Simulation summary

Task: estimate the HSE06@PBE result for LiAgNb2O6 (R3) (+3.6% biaxial strain in the (0001) plane, other dimensions held).
Answer: calculated smallest direct gap 4.628 eV

Q: What does WC give for K2YAuCl6 (Fm-3m)?
A: The calculated smallest direct gap is 2.765 eV.

Task: estimate the HSE06@PBE result for Mg1 Se6 Zn5 (P3m1) (+0.8% biaxial strain in the (10-10) plane).
Answer: calculated smallest direct gap 2.536 eV

Task: estimate the mBJ result for rutile MgF2 (P42/mnm) (-3.6% biaxial strain in the (001) plane).
Answer: calculated smallest direct gap 11.08 eV
As measured, unstrained MgF2 (P42/mnm) has an optical gap of 11.8 eV (single crystal).

Q: What does HSE06 give for Ba3ZrHf2O9 (P-3m1)?
A: The calculated smallest direct gap is 5.212 eV.

Task: estimate the PBEsol result for rhombohedral BaTiO3 (R3m) (+2% biaxial strain in the (0001) plane, other dimensions held).
Answer: calculated smallest direct gap 2.955 eV
In the lab, unstrained BaTiO3 (tetragonal, P4mm) shows a smallest direct gap of 3.05 eV (single crystal, 298 K, from k^2 extrapolation, optical absorption edge).

Task: estimate the PBE0 result for α-GeS.
Answer: calculated smallest direct gap 2.538 eV
Measurements on it find a smallest direct gap of 1.6 eV (single crystal, room-temperature absorption).

Q: What does PBEsol+D3(BJ) give for Br1 Cl3 Li4 (C2/m) (+3% biaxial strain in the (001) plane, other dimensions held)?
A: The calculated smallest direct gap is 5.258 eV.

Q: What does WC give for In2 O4 Pb1 (Ama2) (+1.5% shear strain between [001] and [010])?
A: The calculated smallest direct gap is 2.508 eV.

Q: What does HSE06@PBE give for Ga1 Lu1 O3 (Cm) (remark: doubtful: the cells may differ in a second way, such as a distortion that only some of them made, so their differences needn't come from the stated change)?
A: The calculated smallest direct gap is 4.439 eV.

Q: What does HSE06+D3(BJ) give for Cl1 Cu4 I3 (Cm) (at 0.5 GPa)?
A: The calculated smallest direct gap is 2.313 eV.

Task: estimate the LDA result for In1 N8 Sc1 Y6 (R-3m) (-1% biaxial strain in the (10-10) plane).
Answer: calculated smallest direct gap 0.683 eV

Task: estimate the PBEsol0 result for rock-salt TlCl (Fm-3m).
Answer: calculated smallest direct gap 3.461 eV
When TlCl (Pm-3m) is measured, the smallest direct gap is 3.42 eV.

Q: What does GW (G₀W₀@PBE) give for S1 Te1 W1 (P63mc)?
A: The calculated smallest direct gap is 1.841 eV.

Q: What does LDA give for O6 Pb2 Sc1 Ta1 (P4/mmm)?
A: The calculated smallest direct gap is 1.814 eV.

Task: estimate the PBE+D3(BJ) result for InGaAlN3 (P3m1) (+1.5% biaxial strain in the (11-20) plane).
Answer: calculated smallest direct gap 1.386 eV

Task: estimate the r2SCAN result for Al2 Ga1 N4 Sc1 (Cm) (-4.5% uniaxial strain along [010], other dimensions held).
Answer: calculated smallest direct gap 4.001 eV

Q: What does GW (G₀W₀@PBE) give for anatase-type ZrO2 (I41/amd) (+2% biaxial strain in the (001) plane, other dimensions held)?
A: The calculated smallest direct gap is 5.654 eV.
In experiments on unstrained ZrO2 (monoclinic, P21/c), the smallest direct gap is 5.3 eV (electron energy loss spectroscopy).

Task: estimate the HSE06@PBE result for 3C-GaP.
Answer: calculated smallest direct gap 2.429 eV
Experiment gives it a smallest direct gap of 2.88 eV (0 K, optical absorption).

Q: What does PBE give for rock-salt BaS (Fm-3m) (at 3 GPa)?
A: The calculated smallest direct gap is 2.360 eV.
Measurements on BaS (NaCl type, Fm-3m) at ambient pressure find a smallest direct gap of 3.94 eV (single crystal, 2 K, direct gap at X point).

Q: What does vdW-DF give for Mg4 O5 Zn1 (R-3m) (-0.5% uniaxial strain along [0001])?
A: The calculated smallest direct gap is 3.841 eV.

Q: What does PBEsol give for Cd2Zn3S5 (R3m)?
A: The calculated smallest direct gap is 1.367 eV.

Q: What does PBE0@PBE give for Li8 O1 S3 (Pm-3m) (+2.25% biaxial strain in the (001) plane)?
A: The calculated smallest direct gap is 4.625 eV.

Task: estimate the GFN1-xTB (tight binding) result for γ-CuCl (+4.5% uniaxial strain along [110]).
Answer: calculated smallest direct gap 1.715 eV
As measured, unstrained CuCl (F-43m) has a band gap of 3.4 eV.

Q: What does PBEsol give for a two-dimensional (2D) nanosheet of Hf1 S2?
A: The calculated smallest direct gap is 1.986 eV.

Q: What does GW (G₀W₀@PBE) give for O6 Pb2 Ti1 Zr1 (Amm2)?
A: The calculated smallest direct gap is 2.870 eV.

Q: What does HSE06 give for Ga1 N8 Sc5 Y2 (P4/mmm) (+2% biaxial strain in the (001) plane)?
A: The calculated smallest direct gap is 1.119 eV.

Q: What does PBEsol give for Ga2AlP2As (P3m1) (-2.4% biaxial strain in the (0001) plane)?
A: The calculated smallest direct gap is 1.379 eV.

Task: estimate the HSE06 result for Ge1 N2 Sn1 (R3m).
Answer: calculated smallest direct gap 2.149 eV

Q: What does r2SCAN+D4 give for Al2 As4 Ga3 Sb1 (R3m)?
A: The calculated smallest direct gap is 0.474 eV.

Task: estimate the PBEsol result for GaAl3S6 (R3).
Answer: calculated smallest direct gap 2.030 eV

Q: What does PBEsol give for B4 MgO?
A: The calculated smallest direct gap is 3.367 eV.
When MgO (Fm-3m) is measured, the band gap is 7.7 eV (approximate).